First-principles data

Zn2SnGeP4 (C2), C2 order
functional: SevenNet-l3i5+D3(BJ) (machine-learned potential)
volume: 21.0 Å³ per atom

Au5Ag4Bi (P3m1)
functional: HSE06
formation energy: 0.12 eV per atom

Fe2CoB2 (Immm), at 5 GPa
functional: LDA
calculated band gap: 0.00 eV

melilite CoSr2Ge2O7
functional: r²SCAN
largest spin moment on one atom: 2.650 μB
lab value: ordered moment = 2.81 μB (for Co, 2.5 K, neutron powder diffraction)